Within rVV10, Co₂CCl₂ [P3̄m1] is found to have a volume of 14 Å³/atom. TlSbI₄ [Cmmm] was studied in PBEsol (remark: doubtful), where its mean electronic relative permittivity equals 7.792. ordered Ga₀.₅Al₀.₅Sb [R3m] (+2% (0001) biaxial strain, out-of-plane dimension fixed) was studied in PET-MAD-S 1.6 (machine-learned potential), where its energy relative to the unstrained cell equals 8.767 meV/atom and its mean in-plane stress, positive in tension equals 2.277 GPa. SiO₂ (silicon dioxide) [P6₂22] ((101̄0) in-plane biaxial strain of -1.5%) was studied in GLLB-SC (remark: doubtful), where its hole mass (harmonic mean over directions) equals 3.141 m_e. InGaZnO4 [R3m] (-4.5% uniaxial strain along [0001]) was studied in PBEsol, where its hole mass (harmonic mean over directions) equals 1.984 m_e, its energy relative to the unstrained cell equals 13.26 meV/atom and its uniaxial stress, positive in tension equals -7.654 GPa. Within LDA, MgGeO₂ [C2/m] (remark: doubtful: it relaxed to a cell whose proportions differ from the given one's by over 8%) is found to have a hole mass (harmonic mean over directions) of 1.468 m_e. CuGaSSe [Cc] ((001) in-plane biaxial strain of +1.5%) was studied in PET-OMat-S (machine-learned potential), where its energy relative to the unstrained cell equals 2.413 meV/atom and its mean in-plane stress, positive in tension equals 1.206 GPa. C₃Si [P3m1] was studied in PBE, where its volume equals 8 Å³/atom. HfVCN [R3m] was studied in r2SCAN, where its density equals 10.19 g/cm³, its mean distance to the nearest neighbour equals 2.152 Å, its lattice constant a equals 3.096 Å, its lattice constant c equals 15.04 Å and its mean distance from the V site to its 6 nearest neighbours equals 2.140 Å. Within LDA, ordered In₀.₅Al₀.₅Bi [R3̄m] is found to have a density of states within about 0.2 eV of the Fermi level of 0.575 states/eV per atom and a mean Fermi velocity of 8.684 10⁵ m/s. ordered AlAs₀.₅Sb₀.₅ [P4̄m2] (uniaxial [100] strain of -1%) was studied in LDA, where its hole mass (harmonic mean over directions) equals 0.200 m_e, its energy relative to the unstrained cell equals 0.861 meV/atom and its uniaxial stress, positive in tension equals -1.048 GPa. Within PBEsol+D3(BJ), Ga3NPAs [Imm2] is found to have a volume of 17 Å³/atom. SnSi4Ge5 [I-4m2] was studied in PET-OMAD-S (machine-learned potential), where its elastic constant C44 equals 44.07 GPa, its Poisson's ratio (Hill average) equals 0.273, its Vickers hardness (empirical estimate) equals 5.576 GPa, its longitudinal speed of sound in a polycrystal equals 5.196 km/s, its transverse speed of sound in a polycrystal equals 2.903 km/s and its elastic Debye temperature equals 340.7 K. In experiments on unstrained CoPt (P4/mmm), the net moment is 1.2 μB/atom. Within PBEsol, CoPt [P4/mmm] (in the unit cell of PdPt) is found to have a net moment of 1.2 μB/atom. Within optB88-vdW, NbPCl [P6̄m2] (in the unit cell of NbPBr) is found to have a density of states within about 0.4 eV of the Fermi level of 0.743 states/eV per atom. ordered RbBr₀.₈I₀.₂ [P4/mmm] (under an applied pressure of 1.5 GPa) was studied in PBE, where its volume equals 39 Å³/atom. Within MACE-MPA-0 (machine-learned potential), PbGeSi [P3m1] is found to have a lowest optical phonon at the zone centre (negative if imaginary) of 18.66 cm⁻¹. Within LDA, Al₂S₃ (aluminium sulfide) [R3̄c] is found to have a mean electron mass of 0.44 m_e. Within PET-MAD-S 1.6 (machine-learned potential), K₆ZnTe₄ [P6₃mc] ((0001) in-plane biaxial strain of +2%) is found to have a volume of 39 Å³/atom. Within MACE-MPA-0 (machine-learned potential), Pb₃Hg₂Te₅ [C2/m] ((100) in-plane biaxial strain of -2.4%) is found to have a volume of 32 Å³/atom. Within PBE, MgPb [Pmma] (+3% (001) biaxial strain, out-of-plane dimension fixed) (remark: without LO-TO splitting) is found to have a top optical phonon of 154 cm-1. Na₄SeSO₈ [F222] was studied in PBEsol, where its volume equals 13 Å³/atom. Mg2STe [P3m1] was studied in PBEsol, where its calculated smallest direct gap equals 1.446 eV. ordered TaW₀.₅Mo₁.₅C₃ [Cm] (uniaxial [001] strain of +3%) was studied in PBE, where its lattice constant a equals 9.862 Å, its lattice constant b equals 4.371 Å, its lattice constant c equals 6.406 Å, its density equals 11.51 g/cm³, its mean distance to the nearest neighbour equals 2.143 Å and its shortest distance from Mo to its first shell of neighbours equals 2.055 Å.